According to GFN1-xTB (tight binding), SnSiGe2 [I-42d] (-1% uniaxial strain along [001]) has a volume per atom of 25.1 Å³/atom. At the GFN1-xTB (tight binding) level, ordered Ga₀.₅Al₀.₅P [P4̄m2] ((001)-plane biaxial strain: -1%) shows a volume per atom of 21.7 Å³/atom. At the PBE+D3(BJ) level, BiBrZn₂ [R3m] shows a volume per atom of 30.4 Å³/atom. According to GFN1-xTB (tight binding), MgZnGa4O8 [F-43m] has a volume per atom of 11.3 Å³/atom. According to r²SCAN, BiMnO3 [R3] (remark: not the ground state) has a volume per atom of 12.3 Å³/atom. At the PBE level, HfN₄Si₂ [I4̄2d] shows a volume per atom of 10.7 Å³/atom. At the MACE-MPA-0 (machine-learned potential) level, EuHfP₂ [R3̄m] (pressurized to 1.5 GPa) shows a volume per atom of 21.2 Å³/atom. According to rev-vdW-DF2, chromium silicon tritelluride [R3̄] has a volume per atom of 27.3 Å³/atom. At the PBEsol level, hexagonal diplatinum silicide shows a volume per atom of 14.4 Å³/atom. In the lab, Pt2Si (I4/mmm) shows a volume of 15.49 Å³/atom (diffraction). According to PBEsol, dicopper antimonide [P4/nmm] (uniaxially strained by -0.5% along [110]) has a volume per atom of 15.8 Å³/atom. Experiment gives unstrained Cu2Sb (P4/nmm) a volume of 16.28 Å³/atom (diffraction). According to PET-OMat-S (machine-learned potential), HfNb₂Si₆ [C222] has a volume per atom of 15.2 Å³/atom. According to PBEsol, Nb₂O₁₂Pb₂SrZr₂ [R3̄m] has a volume per atom of 13.9 Å³/atom. According to r²SCAN, AgHg2GaS4 [Pmn21] (remark: doubtful) has a volume per atom of 23.8 Å³/atom. According to PET-OMAD-S (machine-learned potential), Pt₉Re [P6̄m2] (pressurized to 3 GPa) has a volume per atom of 14.8 Å³/atom. At the MACE-MPA-0 (machine-learned potential) level, chalcopyrite MgSiP2 [I-42d] (+0.8% uniaxial strain along [001]) shows a volume per atom of 21.2 Å³/atom. When unstrained MgSiP2 (I-42d) is measured, the volume is 20.65 Å³/atom (diffraction). According to SevenNet-l3i5 (machine-learned potential), EuPbS2 [R-3m] has a volume per atom of 26.6 Å³/atom.